Computed values

Within r2SCAN, CaZnSn (space group P6_3/mmc, hexagonal) (on the lattice of BaZnSn) (remark: doubtful) is found to have an electron-phonon resistivity at 300 K of 373.1 μΩ-cm.
Within PBEsol, Pd5Zn (space group Cmmm, orthorhombic) (remark: without LO-TO splitting) is found to have a highest optical phonon frequency at Γ of 226 cm-1.
Within SevenNet-0 (machine-learned potential), CsCu2BiCl6 (space group R-3) (-3% uniaxial strain along [0001]) is found to have an E_strained − E_unstrained of 0.446 meV/atom and a stress along the uniaxial loading direction (positive for tension) of -0.120 GPa.
LaInAl2N4 (space group I-4) was studied in PBEsol, where its GH equals 39.16 GPa, its Young's modulus E in the Hill approximation equals 106.1 GPa, its single-crystal elastic constant C11 equals 237.7 GPa, its single-crystal elastic constant C12 equals 111.8 GPa and its single-crystal elastic constant C13 equals 133.1 GPa.
Within r2SCAN, ordered Ba0.5Sr0.5PdGaSn2 (space group Amm2, orthorhombic) is found to have a D_calc of 7.050 g/cm3, a nearest-neighbor distance averaged over all atoms of 2.765 angstrom, an a of 6.679 angstrom, a b-axis lattice constant of 6.684 angstrom, a length of lattice vector c of 11.10 angstrom and an average nearest-neighbor distance at the 5-coordinate Pd site of 2.653 angstrom.
Within r2SCAN, Cs2HgClBr3 (space group Immm, orthorhombic) is found to have a volume of 38.9 Å³ per atom.
Rb2PtS2 (space group Immm) was studied in PBEsol (remark: without LO-TO splitting), where its highest optical phonon frequency at Γ equals 349 cm-1.
scheelite-type YVO4 (space group I41/a) was studied in SG4, where its volume equals 11.6 Å³ per atom. Experimentally, YVO4 (I41/amd) has a volume of 13.28 Å³/atom (diffraction).
Within PBEsol, Y2AlSi2 (space group Immm, orthorhombic) (-1% biaxial strain in the (001) plane) (remark: without LO-TO splitting) is found to have a highest optical phonon frequency at Γ of 389 cm-1.
Nb3Pd (space group Cmmm) was studied in AM05 (remark: doubtful: it includes the strain energy of another functional's geometry), where its energy relative to the Pm-3n phase equals -8.30 meV/atom.
Within PBEsol, WNi4Cu (space group F-43m, cubic) is found to have a Drude ħω_p (rms average over x, y and z) of 3.171 eV, an orientationally averaged ρλ figure of merit of 10.94 10⁻¹⁶ Ω m², a Poisson's ratio (Hill) of 0.302, a polycrystalline longitudinal sound velocity of 5.867 km/s, an isotropic aggregate VS of 3.122 km/s and a ΘD (elastic) of 462.0 K.
Within r2SCAN, Ba4P2O (space group Cmce, orthorhombic) (+1% biaxial strain in the (001) plane) is found to have a lowest optical phonon frequency at Γ (imaginary shown as negative) of -42.78 cm-1.